DFT results

Compound	Space group	Case	Functional	Result	lab value
As1 Ga2 In4 P5	Pm, #6	ε_biax = +2% in the (100) plane	PET-OMAD-S (machine-learned potential)	ΔE vs. the undeformed cell 5.079 meV atom⁻¹; ⟨σ∥⟩ (tension positive) 1.683 GPa	-
N1 W1	P6_3mc, #186	-	DFT-PBEsol	lattice parameter a 5.675 Å; lattice parameter c 5.740 Å; crystal density 16.42 g/cm³; mean nearest-neighbor separation 2.155 Å; shortest bond length from W to its first coordination sphere 2.148 Å; d_max from W to its first coordination shell 2.213 Å	N1 W1 (hexagonal, P-6m2): density 15940 kg/m³
Na6CSe	P-6m2	on the lattice of Na6CTe	DFT-PBEsol	DOS within ~0.2 eV of EF 0.249 states/eV per atom	-
Al2GaN3	P3m1	-	DFT-r2SCAN	mean atomic volume 10.7 Å3/atom	-
As1 Ga3 In4 P6	Cm, #8	-	PET-OMat-S (machine-learned potential)	compression modulus 63 GPa	-
β-Si3N4	-	ε_biax = +3.6% in the (0001) plane	DFT-PBEsol	static relative permittivity 8.5	unstrained Si3N4 (β, P63/m): static permittivity 7.9 (ceramic, 298 K)
B1 Ni2	I4/mcm, #140	ε_biax = -2% in the (100) plane	DFT-PBE	mean atomic volume 8.6 Å3/atom	unstrained B1 Ni2 (I4/mcm): volume 8.82 Å³/atom (diffraction)
TaSi3C4	Cm	+1.5% biaxial strain in the (100) plane	DFT-PBE	DOS within ~0.2 eV of EF 0.194 states/eV per atom; ΔE vs. the undeformed cell 4.192 meV atom⁻¹; ⟨σ∥⟩ (tension positive) 5.071 GPa	-